Simulation summary

| compound | space group | system | method | average volume per atom [Å3/atom] | expt. |
|---|---|---|---|---|---|
| tetragonal GaPd₆W | P4/mmm | -1% biaxial strain in the (100) plane | MACE-MPA-0 (machine-learned potential) | 15 | - |
| spinel Ni₂GeO₄ | - | at 7.5 GPa | mBEEF | 10 | - |
| monoclinic Bi₂InMgPd₈Mn₄ | C2/m | - | DFT (r2SCAN) | 17 | - |
| monoclinic GaAlFe₂K₂H₁₂ | C2 | - | DFT (r2SCAN) | 10 | - |
| cubic Ni₃MnS₄ | P-43m | - | DFT (r2SCAN) | 17 | - |
| orthorhombic Ga₃BiN₄ | Pmm2 | - | PET-OMat-S (machine-learned potential) | 14 | - |
| rhombohedral Sb₂Te₃ | R-3c | -2% uniaxial strain along [1-100] | r2SCANh | 40 | unstrained Sb2Te3 (R-3m): volume = 31.97 Å³/atom (302 K, diffraction) |
| rhombohedral Sn₂Fe₃Nb₂ | R3m | - | PET-OMat-S (machine-learned potential) | 16 | - |
| tetragonal In₂AgMnTe₄ | I-42m | - | DFT (PBEsol) | 33 | - |
| MnP-type PdSn | - | - | rVV10 | 21 | volume = 18.74 Å³/atom (diffraction) |
| tetragonal PtCr₂WC | P4/mmm | - | hybrid DFT (HSE06) | 13 | - |
| orthorhombic V₃Ta₅N₈ | Amm2 | - | DFT (r2SCAN) | 10 | - |